DFT results

compound & symmetry & theory & volume per atom [A^3/atom] & lab value \\
\hline
mercury sulfide (HgS) & P6$_3$mc & GGA-PBEsol & 26 & HgS (F-43m): volume 25.05 Å³/atom (diffraction) \\
α-gallium oxide & R$\bar{3}$c & GGA-PBEsol & 10 & Ga2O3 (C2/m): volume 10.44 Å³/atom (273 K, diffraction) \\
cuprite (cuprous oxide) & - & PET-MAD-S 1.6 (machine-learned potential) & 13 & volume 12.96 Å³/atom (diffraction) \\
hafnium silicate (HfSiO$_4$) & P2 & MACE-MPA-0 (machine-learned potential) & 19 & HfSiO4 (I41/amd): volume 10.73 Å³/atom (diffraction) \\